Calculated properties

Compound; Symmetry; Case; Functional; Remark; Result; expt.
monoclinic KFeSe₂; C2/c; -; GGA-PBEsol; -; formation energy -0.7 eV/atom; -
tetragonal Rb₄KFe₃O₆; I-42d; -; PBE+U; -; "lattice constant a 8.767 Å; lattice constant c 14.92 Å"; -
CuAu-ordered Ga2AsSb; P-4m2; -; GGA-PBEsol; -; lowest optical phonon at the zone centre (negative if imaginary) 58.58 cm⁻¹; -
orthorhombic GeSi₂O₆; C222; at 12 GPa; PW91; -; theoretical band gap 4.9 eV; -
trigonal TaSnSi; P3₂12; on the lattice of TaGeSi; r2SCAN meta-GGA; -; density of states within about 0.2 eV of the Fermi level 0.347 states/eV per atom; -
YSc2In2N5; Immm; +1.6% biaxial strain in the (001) plane; MACE-MPA-0+D3(BJ) (machine-learned potential); -; "energy relative to the unstrained cell 8.048 meV/atom; mean in-plane stress, positive in tension 6.354 GPa"; -
trigonal TaMo₂CrN₄; P3m1; at 9 GPa; r2SCAN meta-GGA; doubtful; volume 10 Å³/atom; -
orthorhombic ruthenium diboride; -; -; r2SCAN meta-GGA; -; "density 7.564 g/cm³; mean distance to the nearest neighbour 1.933 Å; lattice constant a 2.870 Å; lattice constant b 4.647 Å; lattice constant c 4.040 Å; mean distance from the Ru site to its 8 nearest neighbours 2.200 Å"; density = 7.567 g/cm³ (X-ray), a = 2.865, b = 4.645, c = 4.045 Å (diffraction, on the paper's own axes)
MnCuTe2; P-3m1; +3% shear strain between [11-20] and [0001]; PET-OMat-S (machine-learned potential); -; "energy relative to the unstrained cell 0.741 meV/atom; shear stress 0.363 GPa"; -
ZrHfN2; P-6m2; on the lattice of ZrTiN2; GGA-PBEsol; doubtful; mean Fermi velocity 5.234 10⁵ m/s; -
A7 antimony; -; at 3 GPa; PBE+D3(BJ); without LO-TO splitting; highest zone-center phonon 131 cm-1; Sb (R-3m) at ambient pressure: highest zone-centre phonon = 155.8 cm⁻¹ (single crystal, 7 K, femtosecond pump-probe reflectivity)
rhombohedral NaAgBi₂O₆; R3; at 2 GPa; GGA-PBEsol; -; "lattice constant a 5.698 Å; lattice constant c 14.18 Å; density 8.056 g/cm³; mean distance to the nearest neighbour 2.138 Å; mean distance from the Bi site to its 6 nearest neighbours 2.135 Å"; -
MgAl2S4; Fd-3m; +1% biaxial strain in the (001) plane, other dimensions held; HSE06 hybrid DFT; -; theoretical band gap 3.5 eV; unstrained MgAl2S4 (Pnma): band gap = 4.14 eV (single crystal, 300 K, optical energy gap)
monoclinic CoAs₂P₂; P2₁/c; -; GGA-PBE; -; "lattice constant a 4.880 Å; lattice constant b 4.843 Å; lattice constant c 7.001 Å; β of the conventional cell 100.5 °"; -
hexagonal ordered Ge₀.₅Si₀.₅C; P-6m2; -; HSE03; -; theoretical smallest direct gap 0.822 eV; -
orthorhombic KHg₂; Imma; +2.4% uniaxial strain along [100]; GGA-PBE; -; "density 7.028 g/cm³; mean transverse strain -0.845 %"; unstrained KHg2 (α, KHg2 type, orthorhombic, Imma): density = 7.95 g/cm³
hexagonal Mg₂NiCu; P6₃mc; -; GGA-PBE; -; volume 16 Å³/atom; -
monoclinic SrLuFe₄O₇; Cc; -; PBE+U; -; largest spin moment on one atom 4.170 μB; -
α′-Ag₃In; -; +0.8% biaxial strain in the (111) plane; GGA-PBE; without LO-TO splitting; highest zone-center phonon 140 cm-1; -
monoclinic Ag₂In; Cm; -1.2% biaxial strain in the (001) plane; GGA-PBE; -; "density of states within about 0.2 eV of the Fermi level 0.273 states/eV per atom; energy relative to the unstrained cell 1.844 meV/atom; mean in-plane stress, positive in tension -1.157 GPa"; -
cubic KTO; -; at 4 GPa; DFT-LDA; -; volume 12 Å³/atom; KTaO3 (Pm-3m) at ambient pressure: volume = 12.69 Å³/atom (298 K, diffraction)
t-hafnia; -; -2% biaxial strain in the (110) plane; HSE06@PBE; -; theoretical band gap 6.4 eV; unstrained HfO2 (amorphous): band gap = 5.7 eV (electron energy loss spectroscopy)
tetragonal Ca₂Pb₃Sn₃; P-4m2; -; r²SCAN+D3(BJ); doubtful: it includes the strain energy of another functional's geometry; formation energy -0.4 eV/atom; -
tetragonal La₂FeCoSi₂; P-4m2; -1% biaxial strain in the (100) plane; GGA-PBE; -; "lattice constant c 7.324 Å; density 6.291 g/cm³; mean distance to the nearest neighbour 2.550 Å; shortest distance from La to its first shell of neighbours 3.024 Å; longest distance from La to its first shell of neighbours 3.445 Å"; -
tetragonal CaLa₂Cu₂O₆; I4/mmm; -; revTPSS; doubtful: it includes the strain energy of another functional's geometry; formation energy -2.3 eV/atom; -
B6N5P; P-6m2; at 8 GPa; PBE0; -; theoretical band gap 0.8 eV; -
tetragonal Co₂AgPd₂Si₅; P4mm; -; PET-OMat-S (machine-learned potential); -; formation energy -0.2 eV/atom; -
monoclinic ZrMoN₂; C2/m; -; GGA-PBEsol; -; formation energy -1.1 eV/atom; -
trigonal PbSiCSn; P3m1; on the lattice of GeSiCSn; GGA-PBE; doubtful; mean Fermi velocity 4.120 10⁵ m/s; -
trigonal InGaPAs; P3m1; +3.6% shear strain between [1-100] and [11-20]; DFT-LDA; -; "energy relative to the unstrained cell 3.290 meV/atom; shear stress 1.275 GPa"; -
monoclinic Cd₃ZnS₃Se; Pm; +1.5% uniaxial strain along [010]; DFT-LDA; -; electron effective mass 0.12 m_e; -
monoclinic WMo₂; C2/m; +3.6% shear strain between [010] and [001]; r2SCAN meta-GGA; -; "density of states within about 0.2 eV of the Fermi level 0.496 states/eV per atom; energy relative to the unstrained cell 9.835 meV/atom; shear stress 5.530 GPa"; -